formula	space group	system	lab value	functional	volume [Å³ per atom]
antifluorite lithium selenide	-	under 1.5 GPa	Li2Se (Fm-3m) at ambient pressure: volume 18.05 Å³/atom (diffraction)	PW91	17.4
Al6LiSc	Fm-3m, cubic	-	-	DFT (PBEsol)	16.5
BGaPSb	P3m1, trigonal	under 3 GPa	-	PET-OMAD-S (machine-learned potential)	18.3
KSe2Y	R-3m, rhombohedral	-	-	vdW-DF-C09	28.1
RbYS2	R-3m	+0.8% biaxial strain in the (0001) plane	unstrained RbYS2 (R-3m): volume 26.95 Å³/atom (302 K, diffraction)	DFT (PBEsol)	26.7
rock-salt ScAs	Fm-3m	-	volume 20.39 Å³/atom (diffraction)	optB88-vdW	20.7
theta-tantalum nitride	-	+1.5% [0001] uniaxial strain	unstrained TaN (P-6m2): volume 10.78 Å³/atom (diffraction)	PET-MAD-S 1.6 (machine-learned potential)	10.9
FSbSrZn	P4/nmm, tetragonal	-	-	DFT (PBEsol)	21.1
CNb2Zr	P63/mmc, hexagonal	-	-	DFT (PBE)	16.4
CsLaS2	R-3m, rhombohedral	-	-	MACE-MPA-0 (machine-learned potential)	33.2
CuAu-type BiNa	-	-	-	PET-OMAD-S (machine-learned potential)	27.8
cubic perovskite CaF3Na	-	-	-	RPBE	18.0
IrRu2	P-3m1, trigonal	-	-	DFT (PBE)	14.0
ordered Ga0.5Sc0.5N	P3m1, trigonal	-	-	PET-OMat-S (machine-learned potential)	13.2
delafossite copper gallium oxide	-	-	volume 11.32 Å³/atom (diffraction)	DFT (r2SCAN)	11.0
C2HfSi	P3m1, trigonal	-	-	revPBE	13.6
MgZnO2	P4/mmm	+2.4% biaxial strain in the (110) plane	-	DFT (r2SCAN)	9.8
ordered Cd0.75Hg0.25S	P-43m, cubic	-	-	DFT (LDA)	24.1
NbP2 (niobium diphosphide)	P6/mmm, hexagonal	-	-	DFT (r2SCAN)	14.8
CNNaO	R3m, rhombohedral	+2% isotropic strain within the (11-20) plane	unstrained CNNaO (R3m): volume 13.93 Å³/atom (diffraction)	PET-OMat-S (machine-learned potential)	15.2
InGa2AlAs4	P-42m	-	-	DFT (LDA)	23.5
MgO4Sr3	Pm-3m, cubic	-	-	PBE+D3(BJ)	15.7
CdZnS2	P3m1	-	-	r2SCAN+D3(BJ)	22.1
vacancy-ordered double perovskite cesium hexachlorostannate	Fm-3m, cubic	under 4.5 GPa	Cs2SnCl6 (Fm-3m) at ambient pressure: volume 30.97 Å³/atom (diffraction)	DFT (PBEsol)	25.2